Formula, Space group, System, expt., Method, Remark, Result
tantalum(V) oxide (Ta₂O₅), Pmm2, -, -, DFT (PBE), -, directionally averaged hole effective mass (harmonic mean) 1.909 mₑ
CdGePAs, R3m, -1% uniaxial strain along [0001], -, DFT (PBEsol), -, avg. transverse strain ε_T 0.313 %
RhCoAl₂, P4/mmm, -, -, SevenNet-0 (machine-learned potential), -, Hill shear modulus 52.47 GPa; Young's modulus (Voigt–Reuss–Hill average) 144.0 GPa; elastic stiffness constant C11 236.1 GPa; elastic stiffness constant C12 160.5 GPa; elastic stiffness constant C13 167.7 GPa; elastic stiffness constant C33 224.6 GPa
ordered Sc₁.₅Al₀.₅BN₃, Cm, at a pressure of 5 GPa, -, DFT (PBE), -, electron effective mass m* 1.90 mₑ
ScSbSeTe₂, -, 2D sheet, -, DFT (PBE), -, lowest optical-branch frequency at the BZ center (negative for an imaginary mode) 36.25 cm^-1
Ti₂Ta₂NbCo₅, P4/mmm, -, -, WC, -, mean density of states in a window of roughly ±0.2 eV centred on E_F 1.145 states/eV per atom
BiGaSb₂Te₆, R3m, -, -, rev-vdW-DF2, -, mean atomic volume 32 Å³ per atom
antifluorite dilithium telluride, -, -, -, GW (G0W0@PBE), -, calculated band gap E_g 3.7 eV
rutile molybdenum(IV) oxide, -, starting from the rutile prototype, "a = 4.847, c = 2.814 Å (diffraction); MoO2 (distorted rutile, P21/c): density = 6.47 g/cm³", DFT (PBE), -, length of lattice vector a 4.670 Å; cell length c 3.200 Å; crystal density 6.088 g/cm3; nearest-neighbor distance averaged over all atoms 2.013 Å; minimum distance from Mo to any other atom 2.013 Å
PbCd₃S₂Se₂, Cm, biaxially strained by +2% in the (100) plane, -, DFT (PBEsol), doubtful: the gap is so narrow that the bands may be inverted, directionally averaged hole effective mass (harmonic mean) 0.760 mₑ
TeSO6, R-3, at 4.5 GPa, -, DFT (PBEsol), -, lowest optical-branch frequency at the BZ center (negative for an imaginary mode) 253.5 cm^-1; mean electronic dielectric constant ε_∞ 6.076; long-wavelength index of refraction (isotropic average) 2.465
CuAu-ordered Ga₀.₅Al₀.₅As, -, -, -, DFT (PBE), -, crystal density 4.303 g/cm3; nearest-neighbor distance averaged over all atoms 2.487 Å